DFT results

B20 MnSi (P2$_{1}$3, No. 198), -1.5% biaxial (001) strain at constant perpendicular cell length
functional: DFT-PBE
electronic DOS in a window of about ±0.2 eV centered on the Fermi energy: 0.626 states/eV per atom
spin polarisation of the electronic states near the Fermi level: -45.68 %
max. atomic spin moment m$_{s}$: 0.978 μB
mean in-plane stress (negative in compression): -8.187 GPa
measured: unstrained MnSi (cubic B20, P213): ordered moment = 0.4 μB (for Mn, 0 K)

BAl$_{2}$N$_{3}$ (P6$_{3}$mc, No. 186)
functional: DFT-HSE06
theoretical band-gap energy: 5.59 eV

WMo (Cmmm, No. 65), +2% biaxial (100) strain at constant perpendicular cell length
functional: DFT-r2SCAN
remark: doubtful: it includes the strain energy of another functional's geometry
elastic strain energy: 4.841 meV/atom

Ga$_{3}$AlN$_{4}$ (R$\bar{3}$m, No. 166), (0001) plane strained biaxially by +0.75%
functional: r2SCAN+D3(BJ)
electron effective mass: 0.27 mₑ

Zn$_{2}$N (R$\bar{3}$m, No. 166)
functional: LDA (VWN)
theoretical band-gap energy: 0.00 eV

FeSe (P6$_{3}$mc, No. 186)
functional: DFT (LDA)
remark: doubtful: it includes the strain energy of another functional's geometry
energy relative to the P63/mmc phase: 144.4 meV/atom

Hf$_{2}$Ti$_{2}$CN$_{3}$ (Cm, No. 8), (001) plane strained biaxially by +1.6%
functional: DFT-r2SCAN
lattice constant a: 10.48 angstrom
b-axis length: 3.179 angstrom
lattice parameter c: 5.381 angstrom
D$_{calc}$: 9.543 g/cm³
nearest-neighbor distance averaged over all atoms: 2.185 angstrom
minimum first-shell coordination distance d$_{min}$ of N: 2.180 angstrom

anatase (TiO$_{2}$), (110) plane strained biaxially by -1%
functional: RPBE
lowest optical-branch frequency at the BZ center (negative for an imaginary mode): 72.60 cm-1

Li2ZrSeO6 (R3)
functional: HSE06@PBE
theoretical smallest direct gap: 4.415 eV

LiGdOS (P4/nmm, No. 129), (001) plane strained biaxially by +1%
functional: DFT-PBE
net magnetization: 1.75 μB per atom

Li$_{3}$Fe$_{3}$PdO$_{8}$ (R$\bar{3}$m, No. 166), (0001) plane strained biaxially by +1.6%
functional: DFT-r2SCAN
V/N: 10.0 Å³/atom

Cs$_{2}$O (R$\bar{3}$m, No. 166)
functional: GW (G0W0 from PBE)
theoretical smallest direct gap: 1.421 eV
measured: smallest direct gap = 2.2 eV (powder, 4.2 K, optical absorption)

Sc₂CuSiN₄ (P6̄m2)
functional: DFT (LDA)
theoretical band-gap energy: 0.00 eV

β1-Cu$_{3}$Al
functional: LAK
V/N: 12.6 Å³/atom

BiI3-type VBr$_{3}$
functional: DFT (LDA)
theoretical band-gap energy: 0.00 eV

CoNi$_{3}$Si$_{4}$ (Pm, No. 6), ε_[010] = +3%, uniaxial
functional: CHGNet 0.3.0 (machine-learned potential)
remark: doubtful: it relaxed to a cell whose proportions differ from the given one's by over 8%
elastic strain energy: 2.338 meV/atom
tension-positive uniaxial stress: 2.390 GPa

NaAu2 (Fd-3m), at 10 GPa
functional: DFT-PBE
remark: doubtful
electronic DOS in a window of about ±0.2 eV centered on the Fermi energy: 0.215 states/eV per atom

Pd₂TeSeS₂ (Pc), +3.6% axial strain in the [001] direction
functional: LAK
V/N: 25.9 Å³/atom

Ge$_{3}$SiO$_{8}$ (C2/m, No. 12)
functional: DFT-r2SCAN
electron effective mass: 0.31 mₑ

Sc2AlGaP4 (P4/mmm)
functional: PET-MAD-S 1.6 (machine-learned potential)
remark: without LO-TO splitting
highest-frequency Γ mode without LO–TO splitting: 340 cm-1

Cd$_{2}$SbPTe$_{6}$ (Cm, No. 8)
functional: DFT-HSE06
theoretical band-gap energy: 0.00 eV

Cs$_{2}$ClBr (P4mm, No. 99), (001) plane strained biaxially by -1%
functional: PET-OMAD-S (machine-learned potential)
V/N: 35.3 Å³/atom

GaIn5N6 (P3m1), +1.2% uniaxial strain along [0001]
functional: GFN1-xTB (tight binding)
elastic strain energy: 0.798 meV/atom
tension-positive uniaxial stress: 1.306 GPa

RbV$_{2}$O$_{5}$ (Pmmn, No. 59)
functional: DFT-PBE
remark: doubtful: a reported test of magnetic order or of stability may not show what is said of it
net magnetization: 0.12 μB per atom

wurtzite CdS
functional: HSE06@PBE
theoretical smallest direct gap: 2.125 eV
measured: band gap = 2.42 eV

Bi4SeS (Pc)
functional: DFT-PBEsol
electronic DOS in a window of about ±0.4 eV centered on the Fermi energy: 0.472 states/eV per atom

wurtzite ZnS, +1.5% biaxial (10$\bar{1}$0) strain at constant perpendicular cell length
functional: DFT-PBEsol
electron effective mass: 0.17 mₑ
measured: unstrained ZnS (P63mc): electron mass = 0.28 m_e (experimental value quoted from Madelung's 1992 compilation)

Zr$_{3}$Si$_{3}$N$_{8}$ (R3, No. 146), ε_[0001] = -0.5%, uniaxial
functional: DFT-PBE
lattice constant a: 9.312 angstrom
lattice parameter c: 6.712 angstrom
D$_{calc}$: 4.644 g/cm³
nearest-neighbor distance averaged over all atoms: 1.813 angstrom
minimum first-shell coordination distance d$_{min}$ of Si: 1.713 angstrom
longest center-to-vertex distance in the Si coordination polyhedron: 1.835 angstrom

SnHfZrPb₃O₉ (Pm), +0.5% axial strain in the [100] direction
functional: revPBE
remark: doubtful
electron effective mass: 0.39 mₑ

Sc$_{2}$TaNbO$_{8}$ (I$\bar{4}$, No. 82), (001) plane strained biaxially by -1%
functional: DFT-r2SCAN
electron effective mass: 2.49 mₑ

Pb$_{6}$SSe$_{3}$Te$_{2}$ (Pm, No. 6)
functional: PET-OMAD-S (machine-learned potential)
incompressibility: 47 GPa

LiCaSb (P4/nmm), +2% biaxial strain in the (001) plane
functional: PET-OMat-S+D3(BJ) (machine-learned potential)
lowest optical-branch frequency at the BZ center (negative for an imaginary mode): 83.26 cm-1